Calculated properties

fct CoPt, ferromagnetic (001) sheets with alternating magnetization by r2SCAN meta-GGA -> total magnetic moment per atom 0.0 μ_B/atom [measured: CoPt (P4/mmm): net moment 1.2 μB/atom]
trigonal Ga2InN3 [P3m1] by DFT-LDA -> formation energy from the elements -0.5 eV/atom
tetragonal CaO6Ru2Sr [P4/mmm], under 4 GPa pressure by r2SCAN meta-GGA (remark: doubtful) -> total magnetic moment per atom 0.4 μ_B/atom
CuF2 [P42/mnm], -2.4% biaxial strain in the (001) plane by GGA-PBEsol -> lattice constant a 4.549 Å, length of lattice vector c 3.183 Å, ρ_calc 5.121 g/cm³, average nearest-neighbor distance 1.948 Å, shortest center-to-vertex distance in the F coordination polyhedron 1.948 Å, longest center-to-vertex distance in the F coordination polyhedron 2.035 Å [measured: unstrained CuF2 (P21/c): density 4.85 g/cm³]
cubic AgTe [F-43m], same cell size and shape as AgSe by GGA-PBEsol -> density of electronic states g(E) within roughly 0.2 eV on either side of the Fermi level 0.615 states/eV per atom, mean Fermi speed 7.577 10⁵ m/s, C11 106.4 GPa, C12 129.7 GPa, C44 -19.76 GPa
YNi2P2C [I4/mmm] by PET-OMat-S (machine-learned potential) -> C44 48.85 GPa, ν_H 0.343, speed of sound (longitudinal, polycrystalline) 6.406 km s⁻¹, transverse sound velocity v_t of the polycrystalline aggregate 3.132 km s⁻¹, Debye characteristic temperature from elastic data 440.1 K
trigonal CGe6Sn [P3m1], uniaxial [0001] strain of +1% by GFN1-xTB (tight binding) -> volume 22 Å³/atom
InSbNi2O6 [R3], -2% biaxial strain in the (0001) plane by MACE-MPA-0 (machine-learned potential) -> E_strain 9.426 meV per atom, mean in-plane stress (negative in compression) -6.658 GPa
rhombohedral N2TiZr [R-3m], (0001)-plane biaxial strain: +1.6% by SCAN -> density of electronic states g(E) within roughly 0.2 eV on either side of the Fermi level 0.385 states/eV per atom
M'-yttrium tantalate [P2/c], under 10 GPa pressure by HSE06@PBE -> theoretical electronic band gap 5.9 eV [measured: YTaO4 (P2/c): optical gap 5.1 eV (at an unstated temperature, from absorption and luminescence, on a powder)]
tetragonal BiCa4Sn [P4mm] by PET-MAD-S 1.6 (machine-learned potential) -> formation energy from the elements -0.8 eV/atom
Ge2SSe, 2D sheet, biaxial in-plane strain ε = +1% by HSE06 hybrid DFT -> IP 4.7 eV
SrSnCSe [R3m], at 2 GPa by GGA-PBE (remark: doubtful) -> density of electronic states g(E) within roughly 0.2 eV on either side of the Fermi level 0.328 states/eV per atom
trigonal BInNSb [P3m1] by MACE-MPA-0 (machine-learned potential) -> incompressibility 49 GPa
cubic SrTiO3 [Pm-3m] by PBEsol+U -> volume 12 Å³/atom [measured: volume 11.85 Å³/atom (diffraction)]
CsCl-type RuTa by r2SCAN meta-GGA -> density of electronic states g(E) within roughly 0.2 eV on either side of the Fermi level 1.482 states/eV per atom